Simulation summary

| Crystal | Symmetry | System | Functional | Result | measured |
|---|---|---|---|---|---|
| RbCdCl2Br | P4/mmm | +2% uniaxial strain along [001], other dimensions held | HSE06+BSE | n at 589 nm including e–h interaction 2.038 | - |
| rhombohedral ScInN$_2$ | R$\bar{3}$m, No. 166 | - | PET-MAD-S 1.6 (machine-learned potential) | C44 90.08 GPa; polycrystalline Poisson's ratio ν (Hill average) 0.253; polycrystalline longitudinal sound velocity 7.271 km/s; polycrystalline shear wave velocity 4.180 km/s; elastic Debye temperature θ$_D$ 605.3 K | - |
| tetragonal magnesium germanium diarsenide | P$\bar{4}$m2, No. 115 | - | PBEsol+D3 | theoretical E$_{gap}$ 0.00 eV | - |
| NpI3 | P63/m | - | SevenNet-0+D3(BJ) (machine-learned potential) | lowest optical-branch frequency at the BZ center (negative for an imaginary mode) 46.59 cm⁻¹ | - |
| tetragonal rubidium tetrafluoroaurate(III) | P4/mmm, No. 123 | at 10 GPa | r2SCAN+D3(BJ) | density of states N(E) averaged over approximately E$_F$ ± 0.2 eV 0.144 states/eV per atom | - |
| cubic Ca$_3$GeO$_5$ | P$\bar{4}$3m, No. 215 | -1% biaxial strain parallel to (001) | r²SCAN | electron band mass 0.43 m0 | - |
| rhombohedral Ga$_5$Al$_3$N$_4$As$_4$ | R3m, No. 160 | - | PET-OMAD-S (machine-learned potential) | volume per atom 16.4 A^3/atom | - |
| tetragonal BaPtGe$_3$ | I4mm, No. 107 | - | PBEsol | volume per atom 21.1 A^3/atom | volume 21.31 Å³/atom (293 K, diffraction) |